Calculated properties

crystal & symmetry & method & volume [A^3/atom] & lab value \\
\hline
GeV(BO$_{3}$)$_{2}$ & R$\bar{3}$, #148 & r2SCAN+U & 9.0 & - \\
vanadium pentoxide & P$\bar{1}$, #2 & r2SCAN & 13.6 & V2O5 (Pmmn): volume 12.91 Å³/atom (diffraction) \\
Ba2MgCl6 & P21/c & r2SCAN+rVV10 & 27.4 & - \\
intermetallic Sr$_{2}$Pd$_{3}$AgIn$_{4}$ & P$\bar{4}$m2, #115 & r2SCAN & 24.0 & - \\
calcium indium tin oxide (CaIn$_{2}$SnO$_{6}$) & R3, #146 & r2SCAN & 13.0 & - \\
intermetallic Mg$_{3}$Ag$_{12}$In & P4/mmm, #123 & r2SCAN & 17.7 & - \\
La$_{8}$Sb$_{5}$Te & I$\bar{4}$, #82 & r2SCAN+rVV10 & 32.2 & - \\
thallium ruthenium bromide (TlRuBr$_{6}$) & C2/m, #12 & r2SCAN+rVV10 & 28.9 & - \\
intermetallic SrHf$_{2}$Pt$_{2}$ & I4/mmm, #139 & r2SCAN & 23.4 & - \\
Ag$_{2}$MgTeS$_{4}$ & Imma, #74 & r2SCAN & 19.8 & - \\
Nd2HoIn3Te6 & C2/m & r2SCAN+rVV10 & 34.2 & - \\
iodine dioxide & P2$_{1}$/c, #14 & r2SCAN+rVV10 & 15.8 & volume 16.22 Å³/atom (298 K, diffraction) \\
Na4Cd3PuO8 & R-3m & r2SCAN & 13.2 & - \\
NH$_{4}$MgPO$_{4}$·6H$_{2}$O & Pmn2$_{1}$, #31 & r2SCAN+rVV10 & 8.0 & volume 8.26 Å³/atom (diffraction) \\
Sb$_{4}$Se$_{3}$ & R$\bar{3}$m, #166 & r2SCAN+rVV10 & 28.4 & - \\
intermetallic Sr$_{5}$Cu & Cm, #8 & r2SCAN & 47.4 & - \\